Calculated properties

At the LDA (VWN) level, PtMn (#221) (remark: not the ground state) shows a total magnetic moment per atom of 2.21 μ_B/atom.
According to r2SCAN, YMnNiGe2 (#22) has a total magnetic moment per atom of 0.82 μ_B/atom.
At the M06-SX level, CaLa2VO6 (#148) shows a total magnetic moment per atom of 0.10 μ_B/atom.
According to HSE06, Ni2Cl5F3 (#8) (on the lattice of Pd2Cl5F3) has a total magnetic moment per atom of 0.20 μ_B/atom.
According to r2SCAN, Mn2Al2SiGe (#74) has a total magnetic moment per atom of 0.76 μ_B/atom.
At the r2SCAN+SOC level, KVF2Cl2 (#123) shows a total magnetic moment per atom of 0.33 μ_B/atom.
According to r2SCAN, Gd3ScO (#221) (at 6 GPa) (remark: not the ground state) has a total magnetic moment per atom of 4.55 μ_B/atom.
At the PBEsol+U level, BaMnWO6 (#149) (+1% uniaxial strain along [11-20]) shows a total magnetic moment per atom of 0.33 μ_B/atom.
According to PBEsol, TbSBr (#129) has a total magnetic moment per atom of 1.99 μ_B/atom.
According to PBEsol, FePdNi4 (F-43m) (remark: doubtful) has a total magnetic moment per atom of 0.90 μ_B/atom.
According to PBEsol, RuCo2Ni2 (#166) (+1.6% biaxial strain in the (0001) plane) has a total magnetic moment per atom of 0.85 μ_B/atom.
According to rVV10, CaMnBr6 (#5) has a total magnetic moment per atom of 0.38 μ_B/atom.
At the HSE06 level, Heusler FeCo2Ge (Fm-3m) (+1.6% uniaxial strain along [111]) shows a total magnetic moment per atom of 1.50 μ_B/atom. Measurements on unstrained FeCo2Ge (Fm-3m) find a saturation moment per atom of 1.427 μB (polycrystal, 1.8 K, VSM).
According to TPSS, VNi2Si2 (I4/mmm) (on the lattice of TaNi2Si2) has a total magnetic moment per atom of 0.21 μ_B/atom.
According to PBEsol, CoGa2Se4 (#121) (-0.75% biaxial strain in the (001) plane) has a total magnetic moment per atom of 0.00 μ_B/atom.
At the r2SCAN level, Ag2CdVTe4 (#121) (-1.5% uniaxial strain along [001]) shows a total magnetic moment per atom of 0.13 μ_B/atom.